γ-TeO$_{2}$ in P2$_{1}$2$_{1}$2$_{1}$, -1% uniaxial strain parallel to [001]
functional: SG4
atomic volume: 15 Å³/atom
expt.: unstrained TeO2 (P212121): volume = 15.23 Å³/atom (diffraction)

CrIr$_{2}$ in I4/mmm
functional: GGA-PBEsol
atomic volume: 13 Å³/atom

andalusite (Al$_{2}$SiO$_{5}$)
functional: HSE
atomic volume: 11 Å³/atom
expt.: volume = 10.71 Å³/atom (295 K, diffraction)

HfSiC$_{2}$ in R3m, +2.25% uniaxial strain parallel to [0001]
functional: PET-OMAD-S (machine-learned potential)
atomic volume: 13 Å³/atom

SnMoS$_{4}$ in P2/m
functional: optB88-vdW
atomic volume: 21 Å³/atom

GeSnO2Br2 in P4mm
functional: rev-vdW-DF2
atomic volume: 18 Å³/atom

SnS in P2$_{1}$/m, -1% biaxial strain parallel to (001)
functional: r²SCAN+rVV10
atomic volume: 24 Å³/atom
expt.: unstrained SnS (Pnma): volume = 24.19 Å³/atom (diffraction)

CF$_{4}$ phase II, at p = 1.5 GPa
functional: LDA
atomic volume: 10 Å³/atom
expt.: CF4 (C2/c) at ambient pressure: volume = 13.32 Å³/atom (diffraction)

double perovskite Ba2CdWO6 in Fm-3m
functional: GGA-PBEsol
atomic volume: 14 Å³/atom

Ta2N in P-31m, -1.5% biaxial strain in the (0001) plane
functional: PET-OMat-S (machine-learned potential)
atomic volume: 13 Å³/atom

CdSn4S5 in I4/mmm
functional: PET-MAD-S 1.6 (machine-learned potential)
atomic volume: 25 Å³/atom

In2Ti2O7 in C2/m
functional: r²SCAN
atomic volume: 14 Å³/atom

GaBN$_{2}$ in Aem2, at p = 4 GPa
functional: r²SCAN+rVV10
atomic volume: 10 Å³/atom

La$_{2}$NiCuSi$_{4}$ in Amm2
functional: GGA-PBEsol
atomic volume: 18 Å³/atom

Ag$_{2}$B$_{2}$SSe$_{3}$ in P1, P1-type order, 50% pairs of dissimilar atoms
functional: PET-OMat-S (machine-learned potential)
atomic volume: 19 Å³/atom

V4SeS3Te4 in Cm
functional: r²SCAN+D3(BJ)
atomic volume: 22 Å³/atom

YZnAl in P6$_{3}$/mmc
functional: PET-OMat-S (machine-learned potential)
atomic volume: 21 Å³/atom

SrLuF$_{5}$ in C2/c
functional: PET-MAD-S 1.6 (machine-learned potential)
atomic volume: 13 Å³/atom

CsCdAlP$_{2}$ in C2/m
functional: HSE
atomic volume: 28 Å³/atom

HfCuIr$_{2}$Co$_{2}$Al$_{2}$ in P$\bar{4}$m2
functional: r²SCAN
atomic volume: 13 Å³/atom

Pt3AgCu4 in Pmm2, -2% uniaxial strain along [010]
functional: r²SCAN
atomic volume: 14 Å³/atom

C$_{16}$H$_{22}$Br$_{6}$F$_{2}$N$_{2}$Si in P$\bar{1}$
functional: SevenNet-l3i5+D3(BJ) (machine-learned potential)
atomic volume: 12 Å³/atom

NaMgAsO$_{4}$ in I$\bar{4}$
functional: SevenNet-0 (machine-learned potential)
atomic volume: 16 Å³/atom

GeS in Imma
functional: vdW-DF-cx
atomic volume: 27 Å³/atom
expt.: GeS (Pnma): volume = 20.54 Å³/atom (diffraction)

Ge$_{2}$N$_{2}$O in Imm2, +1% biaxial strain parallel to (100)
functional: LDA
atomic volume: 14 Å³/atom
expt.: unstrained Ge2N2O (Cmc21): volume = 13.68 Å³/atom (diffraction)

MgV2ZrO6 in R3, no spin
functional: GGA-PBEsol
atomic volume: 10 Å³/atom

CuAg4 in Immm
functional: optPBE-vdW
atomic volume: 17 Å³/atom

CaCoGe in C2/m, at 6 GPa
functional: GGA-PBEsol
atomic volume: 17 Å³/atom

Pd2Si5GeP4 in P1
functional: GGA-PBEsol
atomic volume: 17 Å³/atom

TiMnTe$_{4}$ in C2/m
functional: r²SCAN+rVV10
atomic volume: 27 Å³/atom

Mn3Pt4Ni4 in Immm, -2.25% biaxial strain in the (001) plane
functional: SevenNet-l3i5 (machine-learned potential)
remark: not the ground state; doubtful: it relaxed to a cell whose proportions differ from the given one's by over 8%
atomic volume: 13 Å³/atom

Sc2MnAgC in P4/mmm
functional: MACE-MPA-0 (machine-learned potential)
atomic volume: 16 Å³/atom